L12 ZrPt3 (Pm-3m) by r2SCAN → theoretical density 17.23 g cm⁻³, average nearest-neighbor distance ⟨dNN⟩ 2.846 Å, a-axis lattice constant 4.024 Å, average distance from the Zr site to its 12 nearest neighbors 2.846 Å; vs experiment: a = 3.99 Å
yttrium hexaboride (YB6) (Pm-3m), +2% equibiaxial strain in (110) by r2SCAN → theoretical density 3.643 g cm⁻³, average nearest-neighbor distance ⟨dNN⟩ 1.832 Å, shortest bond length from B to its first coordination sphere 1.634 Å, maximum first-shell B–neighbour separation r_max 1.760 Å, εzz (z normal to the (110) plane) -1.556 %; vs experiment: unstrained YB6 (cubic, Pm-3m): density 3.72 g/cm³ (theoretical density)
Ru2As2TeSe (P-1) by HSE06 → theoretical density 8.378 g cm⁻³, average nearest-neighbor distance ⟨dNN⟩ 2.456 Å, a-axis lattice constant 6.185 Å, cell length b 6.210 Å, cell parameter along the c axis 6.267 Å, mean first-shell distance ⟨R⟩ for the Ru site 2.529 Å
strontium astatide (SrAt2) (P-3m1) by HSE06+D3 → theoretical density 5.625 g cm⁻³, average nearest-neighbor distance ⟨dNN⟩ 3.381 Å, a-axis lattice constant 4.851 Å, cell parameter along the c axis 7.353 Å, average distance from the Sr site to its 6 nearest neighbors 3.381 Å
Co2N (Pbcn) by r2SCAN → theoretical density 8.200 g cm⁻³, average nearest-neighbor distance ⟨dNN⟩ 1.855 Å, a-axis lattice constant 4.214 Å, cell length b 5.328 Å, cell parameter along the c axis 4.758 Å, min. NN distance for Co 1.855 Å; vs experiment: Co2N (Pnnm): density 7.66 g/cm³ (X-ray density)
ZrSn2 (I41/amd) by r2SCAN → theoretical density 7.764 g cm⁻³, average nearest-neighbor distance ⟨dNN⟩ 2.951 Å, a-axis lattice constant 4.135 Å, cell parameter along the c axis 32.89 Å, average distance from the Sn site to its 12 nearest neighbors 3.281 Å
A15 trimolybdenum silicide (Pm-3n), uniaxially strained by -1.5% along [001] by r2SCAN → theoretical density 9.046 g cm⁻³, average nearest-neighbor distance ⟨dNN⟩ 2.503 Å, shortest bond length from Mo to its first coordination sphere 2.408 Å, maximum first-shell Mo–neighbour separation r_max 2.995 Å, average Poisson strain 0.351 %; vs experiment: unstrained Mo3Si (A15, Pm-3n): density 8.97 g/cm³ (from lattice constants, X-ray)
CeGa (R-3m) by PBEsol → theoretical density 8.318 g cm⁻³, average nearest-neighbor distance ⟨dNN⟩ 3.037 Å, a-axis lattice constant 3.037 Å, cell parameter along the c axis 15.74 Å, min. NN distance for Ga 3.037 Å
Zn2Al (Immm) by PBEsol → theoretical density 5.822 g cm⁻³, average nearest-neighbor distance ⟨dNN⟩ 2.711 Å, a-axis lattice constant 2.810 Å, cell length b 3.931 Å, cell parameter along the c axis 8.146 Å, average distance from the Zn site to its 12 nearest neighbors 2.768 Å
orthorhombic osmium diboride (Pmmn) by r2SCAN → theoretical density 12.75 g cm⁻³, average nearest-neighbor distance ⟨dNN⟩ 1.940 Å, a-axis lattice constant 2.883 Å, cell length b 4.694 Å, cell parameter along the c axis 4.079 Å, average distance from the Os site to its 8 nearest neighbors 2.217 Å; vs experiment: density 12.83 g/cm³ (orthorhombic, theoretical density), a = 4.684, b = 2.871, c = 4.075 Å (on the paper's own axes)
Ba2AgNiSb2 (P-6m2) by PBEsol → theoretical density 6.551 g cm⁻³, average nearest-neighbor distance ⟨dNN⟩ 2.931 Å, a-axis lattice constant 4.579 Å, cell parameter along the c axis 9.559 Å, average distance from the Ag site to its 3 nearest neighbors 2.644 Å
Zr2CoSi3 (P63/mmc) by r2SCAN → theoretical density 6.241 g cm⁻³, average nearest-neighbor distance ⟨dNN⟩ 2.568 Å, a-axis lattice constant 5.081 Å, cell parameter along the c axis 7.750 Å, average distance from the Co site to its 6 nearest neighbors 2.427 Å
GaBiTe (Pnma) by PBEsol → theoretical density 7.465 g cm⁻³, average nearest-neighbor distance ⟨dNN⟩ 2.695 Å, a-axis lattice constant 16.58 Å, cell length b 4.265 Å, cell parameter along the c axis 5.113 Å, average distance from the Ga site to its 4 nearest neighbors 2.713 Å
WV2C (Cmcm) by r2SCAN → theoretical density 10.93 g cm⁻³, average nearest-neighbor distance ⟨dNN⟩ 2.209 Å, a-axis lattice constant 3.024 Å, cell length b 8.665 Å, cell parameter along the c axis 6.903 Å, average distance from the W site to its 15 nearest neighbors 2.720 Å
Rh2Co3PtAl2 (Pmmm) by r2SCAN → theoretical density 10.03 g cm⁻³, average nearest-neighbor distance ⟨dNN⟩ 2.591 Å, a-axis lattice constant 3.658 Å, cell length b 3.739 Å, cell parameter along the c axis 7.648 Å, average distance from the Rh site to its 12 nearest neighbors 2.646 Å
ZrSiSe4 (I41/amd) by HSE06 → theoretical density 4.872 g cm⁻³, average nearest-neighbor distance ⟨dNN⟩ 2.348 Å, a-axis lattice constant 8.723 Å, cell parameter along the c axis 7.799 Å, mean first-shell distance ⟨R⟩ for the Se site 2.259 Å
Y2Ru3Ag (R-3m) by r2SCAN → theoretical density 8.880 g cm⁻³, average nearest-neighbor distance ⟨dNN⟩ 2.807 Å, a-axis lattice constant 5.275 Å, cell parameter along the c axis 13.71 Å, average distance from the Ag site to its 6 nearest neighbors 2.746 Å
Sc2NbSb (P4/mmm) by r2SCAN → theoretical density 5.945 g cm⁻³, average nearest-neighbor distance ⟨dNN⟩ 3.032 Å, a-axis lattice constant 3.676 Å, cell parameter along the c axis 6.294 Å, average distance from the Sc site to its 10 nearest neighbors 3.061 Å
V2TiReS8 (Pmm2) by r2SCAN+D3(BJ) → theoretical density 4.662 g cm⁻³, average nearest-neighbor distance ⟨dNN⟩ 2.357 Å, a-axis lattice constant 3.173 Å, cell length b 12.04 Å, cell parameter along the c axis 5.523 Å, average distance from the Re site to its 6 nearest neighbors 2.378 Å
Ca4SnGeSe6 (C2/m) by HSE06 → theoretical density 4.401 g cm⁻³, average nearest-neighbor distance ⟨dNN⟩ 2.922 Å, a-axis lattice constant 7.238 Å, cell length b 12.60 Å, cell parameter along the c axis 7.234 Å, β angle of the conventional unit cell 109.2 °
In2BP2As (Cm) by HSE06 → theoretical density 5.016 g cm⁻³, average nearest-neighbor distance ⟨dNN⟩ 2.205 Å, a-axis lattice constant 12.91 Å, cell length b 3.795 Å, cell parameter along the c axis 5.650 Å, β angle of the conventional unit cell 115.5 °
SmInTe2 (R-3m) by PBEsol → theoretical density 6.650 g cm⁻³, average nearest-neighbor distance ⟨dNN⟩ 3.173 Å, a-axis lattice constant 4.414 Å, cell parameter along the c axis 23.10 Å, average distance from the In site to its 6 nearest neighbors 3.237 Å
Zr2TlN (P63/mmc) by r2SCAN → theoretical density 9.413 g cm⁻³, average nearest-neighbor distance ⟨dNN⟩ 2.491 Å, a-axis lattice constant 3.317 Å, cell parameter along the c axis 14.84 Å, average distance from the Tl site to its 12 nearest neighbors 3.224 Å; vs experiment: density 9.6 g/cm³ (M2AX (211 MAX phase), theoretical density from lattice parameters), a = 3.3, c = 14.71 Å (MAX phase)
Nb2WReS8 (Amm2) by r2SCAN+rVV10 → theoretical density 6.098 g cm⁻³, average nearest-neighbor distance ⟨dNN⟩ 2.414 Å, a-axis lattice constant 12.17 Å, cell length b 6.497 Å, cell parameter along the c axis 11.19 Å
PbCr2O5 (P21/m) by PBEsol (remark: not the ground state) → theoretical density 6.264 g cm⁻³, average nearest-neighbor distance ⟨dNN⟩ 1.847 Å, a-axis lattice constant 5.116 Å, cell length b 3.823 Å, cell parameter along the c axis 10.60 Å, β angle of the conventional unit cell 90.01 °
Hf3Ru4Ge4 (Immm) by r2SCAN → theoretical density 11.44 g cm⁻³, average nearest-neighbor distance ⟨dNN⟩ 2.534 Å, a-axis lattice constant 3.875 Å, cell length b 6.975 Å, cell parameter along the c axis 13.22 Å, average distance from the Ru site to its 10 nearest neighbors 2.729 Å
Ni2Nb2Si3Ge (P4mm) by r2SCAN → theoretical density 7.042 g cm⁻³, average nearest-neighbor distance ⟨dNN⟩ 2.551 Å, a-axis lattice constant 2.892 Å, cell parameter along the c axis 12.97 Å, average distance from the Nb site to its 14 nearest neighbors 2.909 Å
La2InTe (R-3m) by r2SCAN → theoretical density 6.166 g cm⁻³, average nearest-neighbor distance ⟨dNN⟩ 3.275 Å, a-axis lattice constant 4.445 Å, cell parameter along the c axis 24.57 Å, min. NN distance for In 3.298 Å
CH3I (P21/c) by rVV10 → theoretical density 3.001 g cm⁻³, average nearest-neighbor distance ⟨dNN⟩ 1.309 Å, a-axis lattice constant 4.362 Å, cell length b 9.480 Å, cell parameter along the c axis 8.049 Å, β angle of the conventional unit cell 109.3 °
RbVS2O8 (C2/m) by r2SCAN → theoretical density 3.140 g cm⁻³, average nearest-neighbor distance ⟨dNN⟩ 1.637 Å, a-axis lattice constant 8.258 Å, cell length b 5.167 Å, cell parameter along the c axis 8.172 Å, β angle of the conventional unit cell 94.82 °
Cr13CoIr2 (P4/mmm) by PBEsol (remark: doubtful) → theoretical density 9.939 g cm⁻³, average nearest-neighbor distance ⟨dNN⟩ 2.437 Å, a-axis lattice constant 5.727 Å, cell parameter along the c axis 5.701 Å, mean first-shell distance ⟨R⟩ for the Cr site 2.594 Å
Au5Ge (R32) by PBEsol → theoretical density 17.11 g cm⁻³, average nearest-neighbor distance ⟨dNN⟩ 2.872 Å, a-axis lattice constant 4.995 Å, cell parameter along the c axis 14.24 Å, average distance from the Au site to its 12 nearest neighbors 2.892 Å